LAK gives Ca2FeIr4Ge3 in P-4m2 (remark: doubtful: it includes the strain energy of another functional's geometry) an E_form of -0.63 eV per atom.
MS-PBEl gives HfTi5C4 in P3m1 (remark: doubtful: it includes the strain energy of another functional's geometry) an E_form of -0.73 eV per atom.
r²SCAN predicts that Zn8S3Se4Te in P4/mmm has an E_form of -0.51 eV per atom.
PBEsol gives Cd5Hg2STe6 in Cm an E_form of -0.31 eV per atom.
PBEsol predicts that NbNi3 in Pmmn has an E_form of -0.33 eV per atom. Experimentally, NbNi3 (Pmmn) has a formation enthalpy of -130 kJ/mol (give or take 0.049, by calorimetry).
PBEsol predicts that Ni3PdPt4Sn4 in Cm has an E_form of -0.31 eV per atom.
SevenNet-0 (machine-learned potential) predicts that TaNiGe in P-62m has an E_form of -0.41 eV per atom.
r²SCAN gives ScZn2Ga in Cmcm an E_form of -0.44 eV per atom.
r2SCAN+D3(BJ) gives MgZnBi4Se8 in R3m (remark: doubtful: it includes the strain energy of another functional's geometry) an E_form of -0.52 eV per atom.
LDA gives Mg4SSe2Te in Ama2 an E_form of -1.20 eV per atom.
TPSS predicts that Ga2Al2NP3 in Cm (remark: doubtful: it includes the strain energy of another functional's geometry) has an E_form of -0.53 eV per atom.
SCAN+rVV10 predicts that MgCd2SSe2 in Imm2 (remark: doubtful: it includes the strain energy of another functional's geometry) has an E_form of -0.98 eV per atom.